1. iron monosilicide in Pm-3m: r2SCAN meta-GGA (remark: without LO-TO splitting) highest optical phonon frequency at Γ 341 cm^-1 [observed: FeSi (cubic B20, P213): highest zone-centre phonon 436 cm⁻¹ (Raman scattering)]
2. intermetallic LuPt in Cmcm: SG4 (remark: without LO-TO splitting) highest optical phonon frequency at Γ 141 cm^-1
3. Sc2AlN3 in Pmmn: PET-OMAD-S (machine-learned potential) (remark: without LO-TO splitting) highest optical phonon frequency at Γ 710 cm^-1
4. cesium cobalt phosphide (CsCo2P2) in I4/mmm, +1.6% strain along the [001] axis, no transverse cell relaxation: HSE06 hybrid DFT (remark: without LO-TO splitting) highest optical phonon frequency at Γ 412 cm^-1
5. CdBaOPo in P6_3mc: r2SCAN meta-GGA (remark: without LO-TO splitting) highest optical phonon frequency at Γ 492 cm^-1
6. lead monotelluride in P6_3/mmc: r2SCAN meta-GGA (remark: without LO-TO splitting) highest optical phonon frequency at Γ 108 cm^-1 [observed: PbTe (rocksalt, Fm-3m): highest zone-centre phonon 31.46 cm⁻¹ (296 K, inelastic neutron scattering)]
7. zinc gallium tin nitride (ZnGa2SnN4) in I-4: MACE-MPA-0+D3(BJ) (machine-learned potential) (remark: without LO-TO splitting) highest optical phonon frequency at Γ 644 cm^-1
8. SrAgSi3 in I4mm: GGA-PBEsol (remark: without LO-TO splitting) highest optical phonon frequency at Γ 354 cm^-1
9. calcium mercury iodide (CaHgI2) in R-3m, biaxially strained by +4.5% in the (11-20) plane, cell otherwise fixed: r2SCAN meta-GGA (remark: without LO-TO splitting) highest optical phonon frequency at Γ 203 cm^-1
10. half-Heusler CoVGe: optB86b-vdW (remark: without LO-TO splitting) highest optical phonon frequency at Γ 293 cm^-1
11. CaAuMnSi2 in I-4m2: HSE06 hybrid DFT (remark: without LO-TO splitting) highest optical phonon frequency at Γ 428 cm^-1
12. CSi5 in C2/m: MACE-MPA-0 (machine-learned potential) (remark: doubtful: it relaxed to a cell whose proportions differ from the given one's by over 8%; without LO-TO splitting) highest optical phonon frequency at Γ 605 cm^-1